{"compound": "As2 O8 Sc1 Y1", "space_group": "No. 119", "method": "PBEsol", "ΔHf [eV atom⁻¹]": -2.37}
{"compound": "CoPt", "space_group": "P4/nmm", "method": "LDA", "ΔHf [eV atom⁻¹]": -0.02, "lab value": "CoPt (P4/mmm): formation enthalpy = -25 kJ/mol (thermochemical compilation)"}
{"compound": "Br6 Po1 Rb2", "space_group": "No. 87", "method": "LAK", "ΔHf [eV atom⁻¹]": -1.41}
{"compound": "CuSbSe", "space_group": "Pmn21", "method": "HSE06", "remark": "doubtful: it includes the strain energy of another functional's geometry", "ΔHf [eV atom⁻¹]": -0.09}
{"compound": "Ga2Al2PSb2As", "space_group": "C2", "method": "SCAN", "remark": "doubtful: it includes the strain energy of another functional's geometry", "ΔHf [eV atom⁻¹]": -0.34}
{"compound": "Cu2Pt", "space_group": "Fd-3m", "method": "AM05+SOC", "remark": "doubtful: it includes the strain energy of another functional's geometry", "ΔHf [eV atom⁻¹]": -0.03}
{"compound": "Mg2 Se5 Te1 Zn4", "space_group": "No. 156", "method": "vdW-DF", "ΔHf [eV atom⁻¹]": -0.92}
{"compound": "PtNiAl2", "space_group": "P4/mmm", "method": "HSE06", "remark": "doubtful: it includes the strain energy of another functional's geometry", "ΔHf [eV atom⁻¹]": -0.91}